Simulation summary

Within GGA-PBEsol, CdY2H2 in I4/mmm is found to have a volume per atom of 16.7 A^3/atom. Na3HS in Pm-3m was studied in rev-vdW-DF2, where its volume per atom equals 17.0 A^3/atom. PdBeS2 in P4_2/mmc was studied in r²SCAN, where its volume per atom equals 16.6 A^3/atom. In experiments on BN (F-43m), the volume is 5.91 Å³/atom (diffraction). rhombohedral boron nitride was studied in r²SCAN+D4, where its volume per atom equals 8.9 A^3/atom. Zn2MnP2 in P-3m1 was studied in r²SCAN+rVV10, where its volume per atom equals 16.6 A^3/atom. Within GGA-PBE, A15 BeMo3 is found to have a volume per atom of 14.2 A^3/atom. PtSrAs in P6_3/mmc was studied in GGA-PBEsol, where its volume per atom equals 23.1 A^3/atom. Within rev-vdW-DF2, WI4F2 in C2/m (spin polarisation off) is found to have a volume per atom of 29.9 A^3/atom. LiTbRh2P2 in P-3m1 was studied in r²SCAN, where its volume per atom equals 15.1 A^3/atom. Within r²SCAN, Tc2PaSi2 in I4/mmm is found to have a volume per atom of 16.9 A^3/atom. InMg2SbO6 in R3 was studied in r²SCAN, where its volume per atom equals 11.2 A^3/atom. Mo3B in Cmcm was studied in GGA-PBEsol, where its volume per atom equals 12.8 A^3/atom. Within optB86b-vdW, TeIBr in Pnma is found to have a volume per atom of 35.0 A^3/atom. Tl2La2Te in P6_3/mmc was studied in r²SCAN+rVV10, where its volume per atom equals 32.5 A^3/atom. SrLi5Si2 in R-3m was studied in r²SCAN, where its volume per atom equals 18.2 A^3/atom. BaSrMg4 in P63mc was studied in GGA-PBE, where its volume per atom equals 32.6 A^3/atom. Within r²SCAN+rVV10, Sc(N3)Cl2 in P-1 is found to have a volume per atom of 18.7 A^3/atom. Within r²SCAN, BiPbAgF8 in I-4 is found to have a volume per atom of 15.6 A^3/atom. Within r²SCAN, Al3Re5Sc4 in P-6m2 is found to have a volume per atom of 17.4 A^3/atom. Experimentally, SnKAs (P63mc) has a volume of 31.13 Å³/atom (diffraction). SnKAs in P6_3mc was studied in r²SCAN+rVV10, where its volume per atom equals 31.3 A^3/atom. Al3ReB8 in R-3m was studied in r²SCAN, where its volume per atom equals 8.6 A^3/atom. Ru2NiRe in Pmm2 was studied in r²SCAN, where its volume per atom equals 13.2 A^3/atom. Mo3Ti2Si3 in I4/m was studied in r²SCAN+rVV10, where its volume per atom equals 14.4 A^3/atom. Ag2YbSi2 in I4/mmm was studied in r²SCAN, where its volume per atom equals 18.5 A^3/atom.